{"compound": "RbK2Cu3P2", "space_group": "R-3m", "method": "PBEsol", "bulk modulus B0 [GPa]": 30}
{"compound": "ordered Mg₀.₅Zn₀.₅O", "space_group": "P4̄m2, tetragonal", "system": "biaxial ε∥ = -3%, (001) plane", "method": "r²SCAN", "calculated Eg (direct) [eV]": 2.194, "observed": "Mg0.5Zn0.5O (alloy, P63mc): band gap 4.5 eV (film)"}
{"compound": "Al₆AsPS₄", "space_group": "C2/m, monoclinic", "method": "PET-MAD-S 1.6 (machine-learned potential)", "bulk modulus B0 [GPa]": 87}
{"compound": "CaThF₆ (calcium thorium fluoride)", "space_group": "Fm3̄m, cubic", "method": "r2SCAN+D3(BJ)", "mean atomic volume [A^3/atom]": 22.5}
{"compound": "ordered Hg₀.₆Zn₀.₄Te", "space_group": "I4̄m2, tetragonal", "system": "uniaxially strained by -1.2% along [001]", "method": "Stillinger-Weber (force field)", "remark": "without LO-TO splitting", "highest phonon wavenumber at q = 0 (without LO–TO splitting) [cm⁻¹]": 259}
{"compound": "Nb-Pd compound Nb₂Pd", "space_group": "I4/mcm, tetragonal", "system": "fixed Nb₂Ni cell", "method": "LDA", "density of states N(E) averaged over approximately EF ± 0.2 eV [states/eV per atom]": 1.031}
{"compound": "ordered In₀.₂₅Al₀.₇₅N", "space_group": "Pmm2, orthorhombic", "method": "LDA", "mean atomic volume [A^3/atom]": 11.3}
{"compound": "Mn-Co-Pd compound Mn₄CoPd", "space_group": "P4/mmm, tetragonal", "method": "PBEsol", "remark": "doubtful", "ρ [g/cm^3]": 8.736, "⟨dNN⟩ [Å]": 2.469, "lattice parameter along the a axis [Å]": 2.959, "c-axis length [Å]": 8.357, "avg. 1NN shell distance (Mn site) [Å]": 2.664}
{"compound": "ordered Mg₀.₅Zn₁.₅OS", "space_group": "Pmm2, orthorhombic", "method": "WC", "remark": "doubtful: it includes the strain energy of another functional's geometry", "ΔE_mix vs. Pmmn Mg₂OS and Pmmn Zn₂OS [meV/atom]": -43.48}
{"compound": "ordered Mg₀.₂₅Zn₀.₇₅Se", "space_group": "Pmm2, orthorhombic", "method": "PET-OMat-S (machine-learned potential)", "VRH shear modulus G [GPa]": 24.13, "Young's modulus (Voigt–Reuss–Hill average) [GPa]": 62.81, "polycrystalline Poisson's ratio ν (Hill average)": 0.302, "aggregate compressional wave velocity VP [km s⁻¹]": 4.319, "transverse elastic wave velocity in the polycrystal [km s⁻¹]": 2.301, "θD^el [K]": 263.8}
{"compound": "Li₄Sr₃SnGeN₆", "space_group": "Cm, monoclinic", "method": "SevenNet-0 (machine-learned potential)", "remark": "doubtful: the cell and its end members may not have kept one structure", "ΔE_mix vs. C2/m Li₄Sr₃Ge₂N₆ and C2/m Li₄Sr₃Sn₂N₆ [meV/atom]": 2.096}
{"compound": "BaNbRhAs2", "space_group": "I-4m2", "method": "HSE06", "density of states N(E) averaged over approximately EF ± 0.2 eV [states/eV per atom]": 0.398}